DFT results

compound, space group, system, functional, remark, volume [Å³/atom], measured
potassium lanthanum telluride (KLaTe2), No. 166, +2% strain applied along the [1-100] axis, GGA-PBE, -, 40, unstrained KLaTe2 (R-3m): volume 38.36 Å³/atom (diffraction)
In2GaN2As, No. 156, +1% strain applied along the [0001] axis, GGA-PBE, -, 18, -
Ti5C2N3, No. 12, (001) plane strained biaxially by +1%, GFN1-xTB (tight binding), -, 10, -
MgCo3O4, P2/m, -3.6% uniaxial strain along [010], PET-OMat-S (machine-learned potential), doubtful, 10, -
GeSi2O6, C222, at 4 GPa, GGA-PBE, -, 14, -
NaLiS2, P3m1, -, GGA-PBEsol, -, 19, -
WMo3S8, P-6m2, -, PET-OMat-S+D3(BJ) (machine-learned potential), -, 18, -
ordered MoSSe0.75Te0.25, No. 6, -, rev-vdW-DF2, -, 20, -
ordered Sc0.5Ga0.5N, No. 156, -, GGA-PBEsol, -, 13, -
PbSiCSn, P3m1, -, GGA-PBE, -, 23, -
body-centered tetragonal Sn, No. 139, -, PET-OMat-S (machine-learned potential), -, 28, volume 29.51 Å³/atom (diffraction)
Rb2InCuCl6, Fm-3m, +1.2% biaxial strain in the (001) plane, PET-OMAD-S (machine-learned potential), -, 25, -
manganese nickel vanadium oxide (MnNi2V3O9), No. 36, -, PBE+U, -, 11, -
zinc sulfide (ZnS), No. 156, (0001) plane strained biaxially by -2%, Stillinger-Weber (force field), -, 19, "unstrained ZnS (10-layer polytype, P63mc): volume 19.76 Å³/atom (diffraction)"
ordered Sr0.5Ca0.5TiO3, No. 225, -, GGA-PBEsol, -, 12, -
lutetium manganese gallium silicide (Lu3Mn3Ga2Si), No. 174, (0001) plane strained biaxially by -3%, GGA-PBEsol, -, 17, unstrained Lu3Mn3Ga2Si (P-62m): volume 18.78 Å³/atom (diffraction)